Computed values

When Na2MoF6 (space group P-31m) is calculated with PET-OMat-S (machine-learned potential), the volume is 14.2 Å³ per atom. When Sr2LaTaO6 (space group C2/m) is calculated with DFT-HSE06, the computed band gap is 5.14 eV. We ran vdW-DF3-opt2 on Bi2 In1 La1 O6 (space group No. 146) (remark: doubtful) and found that its hole mass (harmonic mean over directions) is 3.843 m_e. We ran GLLB-SC on Cd2 P4 Si1 Sn1 (space group No. 82) and found that its computed band gap is 2.17 eV. We ran DFT-PBEsol on Au1 Cu2 La1 (space group No. 160) and found that its computed band gap is 0.00 eV. When Au2 Ba3 P4 Zn2 (space group No. 164) (at 4 GPa) is calculated with DFT-r2SCAN, the volume is 23.0 Å³ per atom. We ran DFT-PBEsol on CuInGeS4 (space group I-4) (remark: doubtful) and found that its elastic constant C44 is 33.20 GPa. We ran SCAN+rVV10 on NpNi2 (space group R-3m) (remark: doubtful: it includes the strain energy of another functional's geometry) and found that its formation energy is 0.02 eV per atom. When La3 N3 Ni2 P2 (space group No. 139) is calculated with optB88-vdW, the computed band gap is 0.00 eV. When C28H22O2S4 (space group No. 14) (at 4 GPa) is calculated with rVV10 (remark: without LO-TO splitting), the highest zone-center phonon frequency is 3190 cm⁻¹. When Be2 Cd1 Hg1 Se4 (space group No. 121) is calculated with DFT-PBEsol, the mean electron effective mass is 0.11 electron masses. We ran DFT-PBEsol on Ca3YTe4 (space group Cmmm) and found that its volume is 30.1 Å³ per atom. We ran HSE06+D3 on alpha-elemental nitrogen (space group No. 205) (at 1 GPa) (remark: doubtful: the pseudopotential, basis or grid may have caused an error) and found that its computed smallest direct gap is 9.364 eV and its hole mass (harmonic mean over directions) is 7.751 m_e. In the lab, N2 (Pa-3) shows an optical gap of 8.5 eV (film, 6 K, VUV absorption). When Au1 C1 Nb2 (space group No. 194) (+1% biaxial strain in the (11-20) plane) is calculated with vdW-DF-cx, the density of states within about 0.2 eV of the Fermi level is 0.536 states/eV per atom. We ran DFT-r2SCAN on Br1 La1 Ni1 O6 (space group No. 149) (on the lattice of LaNiO6I) and found that its elastic constant C44 is 43.85 GPa, its largest spin moment on one atom is 1.670 μB, its Poisson's ratio (Hill average) is 0.299, its longitudinal speed of sound in a polycrystal is 5.767 km/s, its transverse speed of sound in a polycrystal is 3.087 km/s and its elastic Debye temperature is 431.7 K. When BiNiO3 (bismuth nickel oxide) (space group No. 74) is calculated with SevenNet-l3i5 (machine-learned potential) (remark: doubtful: it relaxed to a cell whose proportions differ from the given one's by over 8%), the bulk modulus is 65 GPa. When Pb5 S1 Se4 (space group No. 12) is calculated with DFT-PBEsol, the formation energy is -0.54 eV per atom. When Fe2 Pb3 Rh8 Sn1 Zn2 (space group No. 139) (+1.6% uniaxial strain along [001]) is calculated with DFT-PBEsol, the net magnetic moment is 0.49 μB per atom. When Co2 Fe2 Pt3 (space group No. 12) is calculated with DFT-HSE06 (remark: doubtful: the cell isn't fully relaxed), the computed band gap is 0.00 eV. When Ga1 Hg2 Rb1 Te4 (space group No. 23) is calculated with vdW-DF-cx (remark: doubtful: it includes the strain energy of another functional's geometry), the formation energy is -0.39 eV per atom. When Co4 Cr3 Fe1 (space group No. 139) is calculated with DFT-PBEsol (remark: doubtful), the density of states within about 0.4 eV of the Fermi level is 1.099 states/eV per atom, the shear modulus (Hill average) is 150.9 GPa, the Young's modulus (Hill average) is 378.2 GPa, the largest spin moment on one atom is 1.756 μB, the Poisson's ratio (Hill average) is 0.253 and the longitudinal speed of sound in a polycrystal is 7.154 km/s. We ran MACE-MPA-0+D3(BJ) (machine-learned potential) on C10H10O4Te2 (space group No. 2) (at 0.5 GPa) and found that its volume is 11.5 Å³ per atom. When Co1 Ni5 Si3 (space group No. 119) is calculated with DFT-PBEsol, the density is 6.727 g/cm³, the mean distance to the nearest neighbour is 2.260 Å, the lattice constant a is 3.710 Å, the lattice constant c is 15.66 Å and the mean distance from the Ni site to its first shell of neighbours is 2.462 Å. When Au1 In2 Ti3 (space group No. 123) is calculated with rMS-RPBEl, the density of states within about 0.2 eV of the Fermi level is 0.870 states/eV per atom.